DFT results

Crystal  Symmetry  Case  lab value  Theory  Remark  Result
CdPb4SeTe4  I4/mmm  -  -  DFT (PBEsol)  doubtful  reciprocal of the direction-averaged inverse hole effective mass 0.138 m₀
KFeF6  R-3  -  -  DFT (PBEsol)  doubtful  reciprocal of the direction-averaged inverse hole effective mass 4.836 m₀
O6PbSiTi2  Fm-3m  under 8 GPa pressure  -  r2SCAN meta-GGA  -  reciprocal of the direction-averaged inverse hole effective mass 0.397 m₀
tetragonal perovskite KNbO3  -  -  -  DFT-LDA  doubtful  reciprocal of the direction-averaged inverse hole effective mass 1.380 m₀
AsO6PY2  R3m  -  -  DFT (PBEsol)  doubtful  reciprocal of the direction-averaged inverse hole effective mass 6.648 m₀
CsPZn  P-6m2  -0.8% strain applied along the [1-100] axis  -  r2SCAN+D3(BJ)  -  reciprocal of the direction-averaged inverse hole effective mass 0.284 m₀; E(ε) − E(0) 0.546 meV atom⁻¹; axial stress under uniaxial loading (tensile positive) -0.774 GPa
beta-FeSi2  -  under 4 GPa pressure  FeSi2 (Cmce) at ambient pressure: hole mass = 0.9 m_e (multi-band fit to Udono's measured conductivity)  r2SCAN meta-GGA  -  reciprocal of the direction-averaged inverse hole effective mass 0.265 m₀
C8H5FN2O6  P-1  -  -  v2-sregTM  doubtful  reciprocal of the direction-averaged inverse hole effective mass 8.379 m₀
cubic perovskite F3NiTl  -  -  -  r2SCAN meta-GGA  -  reciprocal of the direction-averaged inverse hole effective mass 2.047 m₀; max. atomic spin moment ms 1.732 μB
F2O6Sb2Ti  P-3m1  -  -  r2SCAN+D3(BJ)  -  reciprocal of the direction-averaged inverse hole effective mass 2.702 m₀
K2LiSb  Cmcm  -  -  WC  -  reciprocal of the direction-averaged inverse hole effective mass 1.573 m₀
Br5Cs2OTa  I4mm  -  -  r2SCAN meta-GGA  -  reciprocal of the direction-averaged inverse hole effective mass 1.314 m₀
MgS2Sn  P4/nmm  with the lattice vectors of MgSnSe2  -  DFT (PBEsol)  -  reciprocal of the direction-averaged inverse hole effective mass 0.167 m₀; 50th-percentile optical transition energy 2.963 eV
C7H4Br2Se  P2_1/m  -  -  rVV10  doubtful  reciprocal of the direction-averaged inverse hole effective mass 2.502 m₀
cubic CaSiO3 perovskite  Pm-3m  -4.5% uniaxial strain along [001], other dimensions held  -  WC  -  reciprocal of the direction-averaged inverse hole effective mass 0.857 m₀; E(ε) − E(0) 25.25 meV atom⁻¹; axial stress under uniaxial loading (tensile positive) -21.27 GPa
beta-Cl3NY2  -  +1.2% strain applied along the [010] axis  -  r2SCAN meta-GGA  -  reciprocal of the direction-averaged inverse hole effective mass 2.633 m₀; E(ε) − E(0) 0.832 meV atom⁻¹; axial stress under uniaxial loading (tensile positive) 1.038 GPa